PdRh2Ti in P4/mmm, #123; HSE06 (remark: without LO-TO splitting); top zone-centre optical mode 244 1/cm
SnCs2Cl4Br2 in I4/mmm, #139; PET-MAD-S 1.6 (machine-learned potential) (remark: without LO-TO splitting); top zone-centre optical mode 283 1/cm
lithium nitride in Pm-3m, #221; PBEsol (remark: without LO-TO splitting); top zone-centre optical mode 685 1/cm
Ga2TeS4 in C2/m; r2SCAN+D3(BJ) (remark: without LO-TO splitting); top zone-centre optical mode 408 1/cm
RbCsO2 in Imm2, #44; PBEsol (remark: without LO-TO splitting); top zone-centre optical mode 836 1/cm
Ir2Ti2Eu in I4/mmm, #139, at the lattice parameters of CaTi2Ir2; PET-OMat-S (machine-learned potential) (remark: without LO-TO splitting); top zone-centre optical mode 294 1/cm
BiIrTi in F-43m, #216, at a pressure of 2 GPa; vdW-DF-cx (remark: without LO-TO splitting); top zone-centre optical mode 209 1/cm
TlLi2SbBr6 in R-3, #148; HSE06 (remark: without LO-TO splitting); top zone-centre optical mode 248 1/cm
A15 AuNb3, (111) in-plane biaxial strain of +3%, no out-of-plane cell relaxation; HISS (remark: without LO-TO splitting); top zone-centre optical mode 268 1/cm
GaIr3 in I4/mcm, #140; PET-OMAD-S (machine-learned potential) (remark: without LO-TO splitting); top zone-centre optical mode 281 1/cm
GeSi6C in R3m, #160; PET-OMat-S (machine-learned potential) (remark: without LO-TO splitting); top zone-centre optical mode 730 1/cm
PbClI in P3m1, #156, at the lattice parameters of CaClI; LDA (remark: without LO-TO splitting); top zone-centre optical mode 192 1/cm
tetragonal lead titanate, applied [001]–[100] shear of +0.75%; PBEsol (remark: without LO-TO splitting); top zone-centre optical mode 677 1/cm; vs experiment: unstrained PbTiO3 (tetragonal perovskite, P4mm): highest zone-centre phonon = 626.8 cm⁻¹ (ceramic, 300 K, unpolarised Raman)
AlIn3P4 in Amm2, #38; r²SCAN (remark: without LO-TO splitting); top zone-centre optical mode 394 1/cm
ZnCd2Te3 in P3m1, #156, (0001) in-plane biaxial strain of +1%, no out-of-plane cell relaxation; r²SCAN (remark: without LO-TO splitting); top zone-centre optical mode 175 1/cm
CuGaS2 in Cc; PET-OMAD-S (machine-learned potential) (remark: without LO-TO splitting); top zone-centre optical mode 351 1/cm; vs experiment: CuGaS2 (chalcopyrite, I-42d): highest zone-centre phonon = 372 cm⁻¹ (Raman spectroscopy)